With HSE06 hybrid DFT, we obtain for a neutral Hf-on-Zr antisite in Hf3ZrSb2As2 (P3m1) (32-atom cell) a density of states N(E) averaged over approximately EF ± 0.4 eV of 0.229 states/eV per atom.
Calculations on a neutral O interstitial in Pt5Ag7 (Pm) (36-atom cell) with GGA-PBEsol yield a density of states N(E) averaged over approximately EF ± 0.4 eV of 0.503 states/eV per atom.
With HSE06 hybrid DFT, we obtain for Si(Ga) in C2 Ga1 Hf4 Se1 (No. 187) (1 in 4) a density of states N(E) averaged over approximately EF ± 0.4 eV of 0.201 states/eV per atom.
With DFT-LDA, we obtain for Cu3 Ni1 (No. 139) a density of states N(E) averaged over approximately EF ± 0.4 eV of 0.587 states/eV per atom.
Calculations on L12 Fe3Pt with r2SCAN meta-GGA yield a density of states N(E) averaged over approximately EF ± 0.4 eV of 0.850 states/eV per atom, a near-EF spin polarization of -75.66 % and a maximum local spin moment of 3.092 Bohr magnetons. Experimentally, it has an ordered moment of 2.7 μB (for Fe).
With SOGGA, we obtain for Pt2 Si3 (No. 194) a density of states N(E) averaged over approximately EF ± 0.4 eV of 0.276 states/eV per atom.
Calculations on Fe3Pt2Ni5 (P4/mmm) with r2SCAN meta-GGA yield a density of states N(E) averaged over approximately EF ± 0.4 eV of 0.907 states/eV per atom, a near-EF spin polarization of -57.84 % and a maximum local spin moment of 3.003 Bohr magnetons.
Calculations on N1 O1 V16 (No. 65) with DFT-LDA yield a density of states N(E) averaged over approximately EF ± 0.4 eV of 0.997 states/eV per atom.
With GGA-PBEsol, we obtain for Si(C)^{0} (site 2 of 4) in C4 Si1 Ta4 Ti3 (No. 156) (48-atom cell) a density of states N(E) averaged over approximately EF ± 0.4 eV of 0.479 states/eV per atom.
With optB86b-vdW, we obtain for Ga(B) in hexagonal MgB2 (1 in 48) a density of states N(E) averaged over approximately EF ± 0.4 eV of 0.227 states/eV per atom.
Calculations on Na(Pt) in B1 Pt2 (No. 194) (1 in 16) with GGA-PBEsol yield a density of states N(E) averaged over approximately EF ± 0.4 eV of 0.446 states/eV per atom.
Calculations on Cd(In) in Al1 Hf1 In1 Zr1 (No. 99) (1 in 8) with r2SCAN meta-GGA yield a density of states N(E) averaged over approximately EF ± 0.4 eV of 0.626 states/eV per atom.
Calculations on Mn1 Pt6 Ta1 (No. 123) with GGA-PBEsol yield a density of states N(E) averaged over approximately EF ± 0.4 eV of 0.500 states/eV per atom, a near-EF spin polarization of 22.79 % and a maximum local spin moment of 3.921 Bohr magnetons.
Calculations on In substituting for Sn in YNiSn (P31m) (1 in 9) with r2SCAN+rVV10+SOC yield a density of states N(E) averaged over approximately EF ± 0.4 eV of 0.468 states/eV per atom.
Calculations on S substituting for Te in Sb3Te2Se2 (C2/m) (25% S) with mTASK yield a density of states N(E) averaged over approximately EF ± 0.4 eV of 0.285 states/eV per atom.
With r2SCAN meta-GGA, we obtain for Si(Nb) (7-fold site) in Nb5 Se4 (No. 87) (1 in 15) a density of states N(E) averaged over approximately EF ± 0.4 eV of 0.490 states/eV per atom.